DFT results

Q: What does PBEsol+DMFT give for the ScMn2Al5(100) surface (I4/mmm) (5.9 Å thick film)?
A: The largest lasting magnetic moment of any d shell in the paramagnetic regime is 3.467 μ_B and the largest instantaneous d-electron local moment is 3.614 μ_B.

Q: What does HSE06 give for NbIr2Rh (P4/mmm)?
A: The stiffness matrix element C33 is 546.9 GPa, the stiffness matrix element C44 is 257.8 GPa and the Poisson's ratio νH in the Hill approximation is 0.234.

Task: estimate the r2SCAN+rVV10 result for As substituting for Ge (5-fold site) in Y2CoNi4Ge3 (P-4m2) (1 of 9 replaced).
Answer: density of electronic states g(E) within roughly 0.4 eV on either side of the Fermi level 0.624 states/eV per atom, near-EF spin polarization -16.48 % and largest single-site spin moment (m_max) 1.988 μ_B

Task: estimate the r²SCAN result for a neutral P-on-As antisite (site 4 of 5) in In3Al4P2As5 (Cm) (42-atom cell).
Answer: average outward breathing displacement of the defect's nearest neighbours -0.061 Å and largest displacement of a host atom 0.063 Å

Task: estimate the PBEsol result for TbIr2Si2 (I4/mmm).
Answer: unit-cell parameter a 4.036 Å, c 9.907 Å, calculated density 12.34 g/cm³, ⟨dNN⟩ 2.529 Å and shortest interatomic distance 2.388 Å
Experiment gives it a = 4.04, c = 9.94 Å (diffraction).

Task: estimate the r²SCAN result for a neutral vacancy on the Al sublattice (site 4 of 5) in Ca2AgAl7 (P4mm) (40-atom supercell).
Answer: density of electronic states g(E) within roughly 0.4 eV on either side of the Fermi level 0.277 states/eV per atom

Q: What does r²SCAN give for Te substituting for I in CsH2I (Pmmn) (1 of 8 replaced)?
A: The unit-cell parameter a is 5.486 Å, the length of lattice vector b is 5.676 Å, the c is 8.168 Å, the avg. dopant–NN distance (2 neighbors) is 2.924 Å and the per-atom volume change ΔV/V0 is 0.534 %.

Q: What does PBEsol give for the hexagonal Laves phase SmOs2(10-10) surface (13.7 Å thick film)?
A: The density of electronic states g(E) within roughly 0.2 eV on either side of the Fermi level is 3.679 states/eV per atom, the near-EF spin polarization is 71.55 % and the largest single-site spin moment (m_max) is 5.620 μ_B.

Task: estimate the PBEsol result for Ge substituting for As (site 7 of 7) in In5Ga2As7 (P1) (1 of 14 replaced).
Answer: theoretical gap between the highest occupied and lowest unoccupied levels 0.000 eV

Task: estimate the HSE06 result for Sn substituting for In (next to 4 P) in In5Ga3P6Sb2 (Fmm2) (1 of 10 replaced) (remark: doubtful: it includes the strain energy of another functional's geometry).
Answer: energy of substitution 1.42 eV

Q: What does MS1 give for Mg2ZnO3 (Ama2)?
A: The theoretical bandgap is 2.36 eV.

Q: What does SevenNet-l3i5 (machine-learned potential) give for V6Cr2Mo3In (Immm)?
A: The enthalpy of formation is -0.05 eV atom⁻¹.